First-principles data

At the r2SCAN level, tetragonal CrPd<sub>14</sub>V (#123) shows a quadrupole coupling size (Cr) of 5.32 MHz and a highest NQR line (Cr) of 2.66 MHz.
At the r2SCAN shifted to the HSE06 gap level, monoclinic F<sub>4</sub>O<sub>2</sub>Rb<sub>2</sub>Re (#12) shows a refractive index at 589 nm (at 34° from c) of 1.57, a refractive index at 589 nm (along b) of 1.60 and a refractive index at 589 nm (at 35° from a) of 2.02.
At the r2SCAN+U+rVV10 level, rhombohedral Br<sub>6</sub>Li<sub>2</sub>MnSr (#146) shows an effective density of valence states at 300 K of 5.5e+20 per cm³, a distance to the next valence band of its spin of 0.00 eV and a distance to the valence top of the other spin of 0.36 eV.
At the r2SCAN+U level, cubic CaCu<sub>4</sub>O<sub>24</sub>Re<sub>3</sub>Sr<sub>8</sub> (#221) shows a net spin moment (with spin-orbit coupling) of 1.00 μB per formula unit.
According to r2SCAN+rVV10, Hf3Bi2Te2 (C2/m) has an electrons per atom (filled shells, Te 5s) of 1.7, a band centre from the Fermi level (filled shells, Te 5s) of -11.86 eV, an electrons per atom (filled shells, Te 5p) of 4.4 and a band centre from the Fermi level (filled shells, Te 5p) of -3.51 eV.
At the r2SCAN level, Sr2Pd5Cu5 (Pmmm) shows a nearest neighbours (Cu–Cu) of 2.46 Å, a nearest neighbours (Pd–Cu) of 2.54 Å and a nearest neighbours (Sr–Cu) of 3.05 Å.
According to r2SCAN, monoclinic F<sub>5</sub>IrK (#15) has a formation energy of -2.15 eV per atom.
According to r2SCAN, Ba2InGe (Amm2) has an electrons per atom (filled shells, Ge 4s) of 1.6, a band centre from the Fermi level (filled shells, Ge 4s) of -7.69 eV, an electrons per atom (filled shells, Ge 4p) of 3.7 and a band centre from the Fermi level (filled shells, Ge 4p) of -1.43 eV.
At the r2SCAN+rVV10 level, monoclinic Ce<sub>2</sub>RbSe<sub>6</sub>Tl<sub>3</sub> (#12) shows a field gradient Vzz (Rb) of 5.03 ×10²¹ V/m², a field gradient's asymmetry (Rb) of 0.98, a quadrupole coupling size (Rb) of 16.2 MHz and a highest NQR line (Rb) of 9.35 MHz.
At the r2SCAN+rVV10 shifted to the HSE06 gap level, monoclinic C<sub>7</sub>H<sub>13</sub>NO<sub>8</sub> (#4) shows an onset of direct absorption at 1 per μm of 6.32 eV, a calculated onset above band gap of 0.18 eV, an onset of direct absorption at 10 per μm of 6.36 eV, a direct absorption at 589 nm of 0.00 per μm and an efficiency of an ideal solar cell 0.5 μm thick by direct absorption of 0.0 %.
According to r2SCAN, orthorhombic Ag<sub>4</sub>Al<sub>5</sub>La<sub>2</sub> (#71) has a shear modulus of 41.9 GPa, a Young's modulus of 107 GPa, a Poisson ratio of 0.27, a density of 6.01 g/cm³, a hydrostatic bulk modulus of 76.2 GPa and a universal anisotropy index of 0.20.
According to r2SCAN+U+rVV10 shifted to the HSE06 gap, trigonal Br<sub>6</sub>MnTh (#162) has an onset of direct absorption at 1 per μm of 4.40 eV, a calculated onset above band gap of 0.50 eV, an onset of direct absorption at 10 per μm of 4.72 eV, a direct absorption at 589 nm of 0.00 per μm and an efficiency of an ideal solar cell 0.5 μm thick by direct absorption of 0.0 %.
At the r2SCAN level, tetragonal BaMg<sub>4</sub>Zn<sub>4</sub> (#137) shows a width of hyperbolic range of 0.00 eV and a mean interband ε2 from 800 to 2500 nm of 46.
According to r2SCAN, orthorhombic Cr<sub>5</sub>Ir<sub>6</sub>Rh (#71) has a resistivity times mean free path along worst axis of 15.8 ×10⁻¹⁶ Ω m².
According to r2SCAN, cubic Fe<sub>4</sub>PdRh (#216) has a volume of 12.9 Å³ per atom.
At the r2SCAN level, tetragonal CoNOZn (#129) shows a mean electron effective mass of 2.80 electron masses.
At the r2SCAN level, Sr2Ca5Sn3N2 (Cmmm) shows a reflectance (450 nm) of 37 %, a reflectance (550 nm) of 40 %, a reflectance (633 nm) of 35 % and a reflectance (650 nm) of 35 %.
According to r2SCAN, orthorhombic AuSi<sub>3</sub>Y<sub>2</sub> (#69) has a states at the Fermi level of 0.32 per eV per atom.
At the r2SCAN+rVV10 shifted to the HSE06 gap level, monoclinic Ag<sub>2</sub>Cl<sub>8</sub>INa (#10) shows a refractive index at long wavelengths of 2.28, an electronic permittivity of 5.21, a refractive index at 589 nm of 1.60, a birefringence at long wavelengths of 0.963, a birefringence at 589 nm of 0.451 and an onset of direct absorption at 1 per μm of 1.63 eV.
At the r2SCAN level, cubic Fe<sub>4</sub>Si<sub>4</sub>Y<sub>3</sub> (#217) shows a field gradient Vzz (Y) of -15.3 ×10²¹ V/m², a field gradient's asymmetry (Y) of 0.00, a field gradient Vzz (Fe) of -2.95 ×10²¹ V/m², a field gradient's asymmetry (Fe) of 0.00, a field gradient Vzz (Si) of -4.53 ×10²¹ V/m² and a field gradient's asymmetry (Si) of 0.00.
At the r2SCAN level, orthorhombic Ag<sub>3</sub>Au<sub>2</sub>Y<sub>2</sub> (#65) shows a mean Bader basin volume (Y) of 15.4 Å³, a mean Bader basin volume (Ag) of 22.5 Å³ and a mean Bader basin volume (Au) of 25.7 Å³.
According to r2SCAN, monoclinic Am<sub>4</sub>Cm<sub>6</sub>O<sub>19</sub> (#8) has a plasma frequency of 0.82 eV, a rms Fermi velocity of 1.07 ×10⁵ m/s, a resistivity times mean free path of 87.0 ×10⁻¹⁶ Ω m², a lowest plasma frequency of 0.43 eV, a highest plasma frequency of 0.99 eV and a resistivity times mean free path along best axis of 65.4 ×10⁻¹⁶ Ω m².
At the r2SCAN+rVV10 level, tetragonal Bi<sub>2</sub>CLa<sub>2</sub>Sc<sub>2</sub> (#139) shows an elastic constant (C11) of 142 GPa, an elastic constant (C12) of 49.6 GPa, an elastic constant (C13) of 34.0 GPa, an elastic constant (C33) of 130 GPa, an elastic constant (C44) of 23.5 GPa and an elastic constant (C66) of 86.2 GPa.
At the r2SCAN level, orthorhombic Nb<sub>6</sub>Ta<sub>5</sub>Zr (#71) shows a calculated band gap with spin-orbit coupling of 0.00 eV.
At the r2SCAN level, monoclinic As<sub>5</sub>PY<sub>6</sub> (#12) shows a resistivity times mean free path along worst axis of 102 ×10⁻¹⁶ Ω m².
According to r2SCAN+U, MnCO3 (manganese carbonate) (P2/c) has an elastic constant (C11) of 129 GPa, an elastic constant (C12) of 95.2 GPa, an elastic constant (C13) of 102 GPa, an elastic constant (C22) of 181 GPa, an elastic constant (C23) of 61.3 GPa and an elastic constant (C33) of 177 GPa.
According to r2SCAN, Ca2Rh5GeSi2 (P4/mbm) has a reflectance (450 nm) of 45 %, a reflectance (550 nm) of 52 %, a reflectance (633 nm) of 54 % and a reflectance (650 nm) of 55 %.
According to r2SCAN, trigonal Cu<sub>8</sub>MgSn<sub>3</sub> (#156) has a unscreened plasma energy of free electrons of 5.37 eV, a least unscreened plasma energy over polarisations of 5.11 eV, a lowest plasmon of 14.09 eV, a plasmonic quality −ε1/ε2 at 633 nm of 0.90, a sunlight absorbed by an opaque piece of 25 % and a daylight through a 10 nm film of 19 %.
At the r2SCAN+rVV10 level, rhombohedral La<sub>2</sub>Pd<sub>2</sub>Se (#166) shows an elastic constant (C11) of 110 GPa, an elastic constant (C12) of 62.2 GPa, an elastic constant (C13) of 62.0 GPa, an elastic constant (C33) of 93.6 GPa, an elastic constant (C44) of 34.5 GPa and an elastic constant (C14) of -14.0 GPa.
According to r2SCAN+rVV10, orthorhombic BaBi<sub>2</sub>Te<sub>4</sub> (#63) has an electron mass (along a) of 0.10 m_e, an electron mass (along b) of 0.25 m_e and an electron mass (along c) of 0.60 m_e.
At the r2SCAN+rVV10 level, BaPtAs (P213) (remark: metallic, and in good metals electrons carry most of the heat) shows an electronic thermal conductivity by Wiedemann Franz at 300 K (PBEsol) of 4.9 W/(m K), a bulk over shear modulus of 3.24, a longitudinal sound speed of 3.58 km/s, a transverse sound speed of 1.67 km/s, a mean sound speed of 1.88 km/s, a Debye temperature of 191 K and a minimum lattice thermal conductivity of 0.45 W/(m K). In the lab, BaPtAs (P63/mmc) shows a Debye temperature of 211 K (calorimetric, low-temperature specific heat).
According to r2SCAN, orthorhombic Au<sub>8</sub>Ga<sub>3</sub> (#65) has a colour CIELAB (L*) of 92, a colour CIELAB (a*) of -2, a colour CIELAB (b*) of 10 and a colour CIELAB (C*) of 10.